{"formula": "hexagonal BN", "sg": "#187", "case": "freestanding sheet, 3L", "xc": "HSE06@PBE", "computed smallest direct gap [eV]": 5.960, "measured": "BN (hexagonal (layered), P63/mmc): smallest direct gap 6.42 eV (film, 300 K, photocurrent excitation spectroscopy)"}
{"formula": "orthorhombic SnVO₄", "sg": "#65", "xc": "r2SCAN meta-GGA", "largest spin moment on one atom [μB]": 1.025}
{"formula": "rhombohedral Ca₂NI", "sg": "#166", "case": "neutral vacancy on the I sublattice (V_I), 28-atom host supercell, chemical potentials taken from the elemental phases", "xc": "DFT (PBEsol)", "formation energy [eV]": 3.21}
{"formula": "rutile SnO₂", "sg": "#136", "case": "neutral H interstitial (Hᵢ), supercell size: 24 atoms, chemical potential limit: Sn-rich", "xc": "PBE+D3", "remark": "doubtful: it includes the strain energy of another functional's geometry", "formation energy [eV]": 0.23}
{"formula": "trigonal NiMnSeTe", "sg": "#156", "xc": "PET-OMat-S (machine-learned potential)", "lowest optical phonon at the zone centre (negative if imaginary) [cm⁻¹]": 95.89}
{"formula": "γ-AlTi", "sg": "#123", "xc": "DFT (PBEsol)", "density of states within about 0.2 eV of the Fermi level [states/eV per atom]": 0.898, "mean Fermi velocity [10⁵ m/s]": 3.691}
{"formula": "tetragonal MoTiN(100) slab", "sg": "#119", "case": "film thickness 6.4 Å", "xc": "DFT-LDA", "remark": "doubtful: it includes the strain energy of another functional's geometry", "surface energy [J/m²]": 2.40}
{"formula": "monoclinic SnSi₅Ge₆", "sg": "#6", "xc": "DFT (PBEsol)", "computed gap between filled and empty levels [eV]": 0.196}
{"formula": "monoclinic MnPS₃", "sg": "#12", "case": "freestanding sheet, 2L", "xc": "rev-vdW-DF2", "remark": "not the ground state", "mean distance to the nearest neighbour [Å]": 2.155, "height between the outermost atoms [Å]": 9.674, "mean spacing of the layers [Å]": 6.432}
{"formula": "fluorite-type PtAl2", "sg": "Fm-3m", "xc": "r2SCAN meta-GGA", "volume [Å³ per atom]": 17.1, "measured": "volume 17.20 Å³/atom (diffraction)"}
{"formula": "hexagonal TiBaTe₃", "sg": "#194", "xc": "LAK", "remark": "doubtful: it includes the strain energy of another functional's geometry", "formation energy [eV per atom]": -1.10}
{"formula": "hexagonal MoTiN₂", "sg": "#187", "case": "Sn substitutional on Mo (Sn_Mo), 12.5% Sn doping", "xc": "r2SCAN meta-GGA", "lattice constant a [Å]": 3.542, "lattice constant c [Å]": 4.279, "mean distance from the doped site to its 5 nearest neighbours [Å]": 2.087, "change in volume per atom [%]": 1.982}
{"formula": "TlI", "case": "sheet", "xc": "HSE06 hybrid DFT", "computed band gap [eV]": 3.48}
{"formula": "monoclinic Al₆PAs₅", "sg": "#6", "xc": "PET-MAD-S 1.6 (machine-learned potential)", "transverse speed of sound in a polycrystal [km/s]": 3.426, "elastic Debye temperature [K]": 401.2}
{"formula": "monoclinic VNbO₅(010) slab", "sg": "#8", "case": "film thickness 7.4 Å", "xc": "HSE06 hybrid DFT", "computed band gap [eV]": 3.47}
{"formula": "Al7GaP4As4", "sg": "Pmm2", "case": "neutral P vacancy (next to 3 Al and 1 Ga), 32-atom cell", "xc": "DFT-LDA", "remark": "doubtful", "net spin moment of the cell [μB]": 0.309, "largest spin moment on one atom [μB]": 0.065}
{"formula": "trigonal Tl₂As₂TiS₆(101̄0) slab", "sg": "#147", "case": "film thickness 5.7 Å", "xc": "MACE-MPA-0 (machine-learned potential)", "surface energy [J/m²]": 0.20}
{"formula": "monoclinic HfGeSn₄N₈", "sg": "#6", "xc": "HSE06 hybrid DFT", "computed band gap [eV]": 1.64}
{"formula": "VF2", "sg": "P42/mnm", "case": "neutral V vacancy, 24-atom cell", "xc": "DFT (PBE)", "mean outward shift of the defect site's first shell of neighbours [Å]": 0.198, "largest shift of a host atom [Å]": 0.260}
{"formula": "CdSiSeTe2", "sg": "R3m", "case": "sheet, 2 layers", "xc": "DFT-LDA", "cleavage energy [J/m²]": 0.21}
{"formula": "MoW₂S₆", "case": "freestanding sheet", "xc": "r2SCAN meta-GGA", "ionization potential [eV]": 5.96}
{"formula": "monoclinic ordered In₀.₅Ga₀.₅Sb", "sg": "#8", "case": "Al substitutional on Ga (Al_Ga) (6-fold site), substituted fraction x = 1/8", "xc": "DFT (PBEsol)", "substitution energy [eV]": 0.07}
{"formula": "orthorhombic Ga₂La", "sg": "#74", "xc": "r2SCAN+D3(BJ)", "remark": "doubtful: it includes the strain energy of another functional's geometry", "formation energy [eV per atom]": -0.73, "measured": "Ga2La (P6/mmm): formation enthalpy -208 kJ/mol, or -0.717 eV per atom (give or take 0.025, by direct synthesis calorimetry)"}
{"formula": "Al2GaTe2S2", "sg": "Pm", "xc": "DFT (PBE)", "volume [Å³ per atom]": 26.7}
{"formula": "monoclinic Al₂CaC₂(110) slab", "sg": "#10", "case": "film thickness 10.0 Å", "xc": "PET-MAD-S 1.6 (machine-learned potential)", "surface energy [J/m²]": 0.47}
{"formula": "B19 MoIr", "sg": "Pmma", "case": "(100) surface, 13.4 Å film", "xc": "PET-MAD-S 1.6 (machine-learned potential)", "surface energy [J/m²]": 2.82}
{"formula": "monoclinic ordered Ga₀.₄Al₀.₆As", "sg": "#8", "case": "neutral As-on-Ga antisite (As_Ga) (site 2 of 2), 30-atom host supercell, chemical potentials taken from the elemental phases", "xc": "DFT (PBEsol)", "formation energy [eV]": 2.00}
{"formula": "cubic ordered Mg₀.₂₅Zn₀.₇₅O", "sg": "#221", "xc": "HSE06@PBE", "computed widest gap near the Fermi level [eV]": 2.813, "computed gap between filled and empty levels [eV]": 2.813, "measured": "Mg0.25Zn0.75O (alloy, P63mc): band gap 3.83 eV (film, optical absorption)"}
{"formula": "tetragonal ordered Ge₀.₅Si₀.₅N", "sg": "#122", "xc": "r2SCAN+SOC", "density of states within about 0.4 eV of the Fermi level [states/eV per atom]": 0.089}
{"formula": "monoclinic FeMn₃Li₄As₄O₁₆", "sg": "#6", "xc": "CHGNet 0.3.0 (machine-learned potential)", "remark": "not the ground state", "volume [Å³ per atom]": 12.0}
{"formula": "rhombohedral ordered Sn₀.₅Ge₀.₅Se₀.₅Te₀.₅", "sg": "#160", "xc": "DFT (PBE)", "volume [Å³ per atom]": 28.2}
{"formula": "monoclinic Na₄SiGeSO₅", "sg": "#8", "xc": "DFT (PBE)", "energy of mixing from Na4SiGeO6 and Na4SiGeS6 in the Cm structure [meV/atom]": 61.89}